Simulation summary

Within r2SCAN, Sc at the Nb position in rhombohedral KNbO$_3$ (R3m) (1 out of 7) is found to have a largest spin moment on one atom of 0.128 μB.

The (110) surface of USeTe (Pnma) (3.7 Å film) was studied in PBEsol, where its largest spin moment on one atom equals 2.135 μB, its density of states within about 0.2 eV of the Fermi level equals 2.271 states/eV per atom and its spin polarisation near the Fermi level equals 100 %.

Within PBEsol, Bi at the Sn position in tin aluminum oxide (SnAl$_4$O$_7$) (Pmn2$_1$) (1 out of 4) (remark: doubtful: two programs disagree under PBEsol) is found to have a largest spin moment on one atom of 0.172 μB.

Sr$_2$CuP$_2$O$_8$ (C2/m) was studied in r2SCAN+D3(BJ) (remark: not the ground state), where its largest spin moment on one atom equals 0.700 μB.

Within r2SCAN, magnesium ruthenium iron oxide (Mg$_2$RuFeO$_6$) (R3) is found to have a largest spin moment on one atom of 3.992 μB.

Within HISS, the (10-10) surface of hexagonal CsVCl3 (P63/mmc) (12.4 Å film) (remark: not the ground state) is found to have a largest spin moment on one atom of 2.658 μB.

In the lab, CrI3 (R-3) shows an ordered moment of 3 μB (for Cr, 4 K, neutron powder diffraction). low-temperature CrI$_3$ was studied in MVS, where its largest spin moment on one atom equals 3.343 μB.

Within r2SCAN+rVV10, Mn substituting for Nb in 2H-NbS2 (P63/mmc) (1 in 8) is found to have a largest spin moment on one atom of 2.615 μB.

A neutral native Bi interstitial in copper bismuth molybdenum oxide (CuBiMo$_2$O$_8$) (P1) (36-atom simulation cell) was studied in r2SCAN (remark: doubtful), where its largest spin moment on one atom equals 0.484 μB.

Within PBEsol+SOC, BaSr2CrF8 (P-1) is found to have a largest spin moment on one atom of 3.638 μB and a largest orbital moment on one atom, in size of 0.022 μB.

rubidium iron oxide (Rb$_3$FeO$_3$) (C2/m) was studied in r2SCAN+rVV10, where its largest spin moment on one atom equals 3.682 μB.

Within r2SCAN+rVV10, iron aluminum fluoride (FeAlF$_6$) (P-31c) is found to have a largest spin moment on one atom of 4.209 μB.

intermetallic VMnAl$_2$(110) surface (F-43m) (t$_{film}$ = 4.1 Å) was studied in r2SCAN+rVV10 (remark: doubtful), where its largest spin moment on one atom equals 3.879 μB.

PbFCl-type GdOCl(100) surface (t$_{film}$ = 5.8 Å) was studied in HSE03, where its largest spin moment on one atom equals 6.933 μB.

strontium zirconium iron oxide (Sr$_3$ZrFe$_2$O$_9$) (P-3m1) was studied in HSE06, where its largest spin moment on one atom equals 3.625 μB.

Within r2SCAN, Ru at the Ga position in hexagonal InGaO$_3$ (P6$_3$/mmc) (1 out of 6) (remark: doubtful) is found to have a largest spin moment on one atom of 1.958 μB.

intermetallic Mn$_5$Fe$_3$ (Cmmm) was studied in HSEsol (remark: doubtful: the result may owe much to the strain of another method's geometry), where its largest spin moment on one atom equals 3.759 μB.

Within BEEF-vdW, hexagonal LiMnBO$_3$ (remark: not the ground state) is found to have a largest spin moment on one atom of 4.495 μB.

Within r2SCAN, Ru at the Ti position in cesium thallium titanium chloride (Cs$_2$TlTiCl$_6$) (Fm-3m) (1 out of 4) is found to have a largest spin moment on one atom of 0.734 μB.

Within HISS, Cs$_2$MoOBr$_5$(100) surface (I4mm) (t$_{film}$ = 11.2 Å) is found to have a largest spin moment on one atom of 0.506 μB.

rubidium chromium iodide (RbCrI$_3$) (P-1) was studied in LDA+U, where its largest spin moment on one atom equals 3.868 μB.

Within PBEsol, BaOsTeO6 (P312) is found to have a largest spin moment on one atom of 1.515 μB.

Within r2SCAN, K2IrO4 (C2/m) (remark: doubtful: differences from other cells or methods may come from unequal k-meshes, smearings or other settings) is found to have a largest spin moment on one atom of 0.410 μB.

trirutile Ta$_2$VO$_6$ was studied in PBEsol+U (remark: not the ground state), where its largest spin moment on one atom equals 2.533 μB.

Ta at the vanadium position in vanadium aluminum oxide (VAl$_4$O$_7$) (Cmcm) (1 out of 4) was studied in r2SCAN, where its largest spin moment on one atom equals 2.415 μB.

KH$_4$MnO$_2$Cl$_3$ (P-1) was studied in PBEsol, where its largest spin moment on one atom equals 4.271 μB.

zircon-type PrCrO$_4$(100) surface (t$_{film}$ = 3.6 Å) was studied in r2SCAN, where its largest spin moment on one atom equals 1.852 μB.

A sheet of VPtSSe3 (Cm) (2 layers) was studied in HSE12s, where its largest spin moment on one atom equals 1.376 μB.

Within r2SCAN, cesium rubidium iridium oxide (CsRb$_2$IrO$_4$) (I-4m2) is found to have a largest spin moment on one atom of 0.784 μB.

Cs$_2$RhF$_4$Cl$_2$(100) surface (I4/mmm) (t$_{film}$ = 6.9 Å) was studied in PBEsol, where its largest spin moment on one atom equals 0.602 μB.

Within r2SCAN, the (010) face of cesium ruthenium oxide (Cs$_4$RuO$_4$) (C2/m) (t$_{film}$ = 9.9 Å) is found to have a largest spin moment on one atom of 1.147 μB.

Sc substituting for Hf in HfZrO4 (I41md) (1 in 4) was studied in r2SCAN (remark: doubtful: the cells may differ in a second way, such as a distortion that only some of them made, so their differences needn't come from the stated change), where its largest spin moment on one atom equals 0.522 μB.